First-principles data

Q: What does PET-OMat-S (machine-learned potential) give for the (110) surface of PtSe [P42/m] (11.9 Å film)?
A: The surface energy is 1.00 J/m2.

Q: What does DFT (r2SCAN) give for the (11-20) facet of CoPd₃ [R-3m] (film thickness 4.0 Å)?
A: The calculated band gap is 0.00 eV.

Task: estimate the DFT (r2SCAN) result for the (001) facet of Ta₂W₃ [P4/mmm] (film thickness 8.0 Å).
Answer: density of states within about 0.2 eV of the Fermi level 1.396 states/eV per atom

Task: estimate the DFT (r2SCAN) result for the point defect v(Si) (q = 0) (next to 4 Si, 2 Ta, 1 Ti and 1 V) in TiTa₂VSi₈ [C2] (supercell size: 36 atoms).
Answer: mean outward shift of the defect site's first shell of neighbours -0.020 Å and largest shift of a host atom 0.187 Å

Q: What does sX-LDA give for the (001) facet of rubidium tetrabromoaurate(III) [P2₁/c] (film thickness 8.7 Å)?
A: The ionization potential is 7.57 eV.

Q: What does r²SCAN+D3(BJ) give for P substituting for Se (next to 3 Mo) in NbMoS3Se [Cm] (1 in 6)?
A: The substitution energy is 1.42 eV.

Q: What does DFT (r2SCAN) give for the point defect Ga(In) in Ra₂CuInO₄ [P4/mmm] (1 in every 4 substituted)?
A: The lattice constant a is 4.187 Å, the lattice constant c is 8.152 Å, the mean distance from the doped site to its 6 nearest neighbours is 2.072 Å and the change in volume per atom is -2.849 %.

Task: estimate the DFT (r2SCAN) result for the (010) facet of Hg₃SSe₂ [Cc] (film thickness 12.8 Å).
Answer: ionization potential 5.57 eV

Task: estimate the DFT (r2SCAN) result for Mn3Fe9Co2Ni [Cm] (remark: doubtful).
Answer: volume 12.3 Å³/atom

Task: estimate the hybrid DFT (HSE06) result for the point defect Rh(Sn) in rutile tin(IV) oxide (1 in every 16 substituted).
Answer: substitution energy 3.10 eV

Task: estimate the PBEsol+SOC result for the point defect Ag(Pd) (site 2 of 4) in Co₃Pd₂ [P3m1] (25% Ag doping).
Answer: density of states within about 0.4 eV of the Fermi level 1.012 states/eV per atom, net spin moment of the cell 11.28 μB, largest spin moment on one atom 1.935 μB and largest orbital moment on one atom, in size 0.105 μB

Q: What does PET-OMAD-S (machine-learned potential) give for the (100) facet of LaSnSe [I4/mmm] (film thickness 4.2 Å)?
A: The surface energy is 0.67 J/m2.

Task: estimate the DFT-PBEsol result for the point defect Si(As) in rock salt indium monoarsenide [Fm-3m] (3.7% Si doping).
Answer: density of states within about 0.4 eV of the Fermi level 0.538 states/eV per atom

Task: estimate the DFT-PBEsol result for a (10-10) film of NiGe (about 10 Å thick, with Ru for the outermost Ni).
Answer: density of states within about 0.2 eV of the Fermi level 0.694 states/eV per atom

In experiments on Ga2Te5 (I4/m), the smallest direct gap is 1.36 eV (film, optical absorption corrected for scattering).
Task: estimate the hybrid DFT (HSE06) result for Ge substituting for Te (4-fold site) in Ga2Te5 [I4/m] (1 in 20).
Answer: calculated widest gap near the Fermi level 1.406 eV and calculated gap between filled and empty levels 1.406 eV

Task: estimate the DFT (r2SCAN) result for a neutral Pt-on-Cu antisite (next to 7 Cu and 5 Pt) in Pt3NiCu4 [Amm2] (32-atom cell).
Answer: density of states within about 0.4 eV of the Fermi level 0.765 states/eV per atom, spin polarisation near the Fermi level -29.15 %, net spin moment of the cell 3.799 μB and largest spin moment on one atom 0.755 μB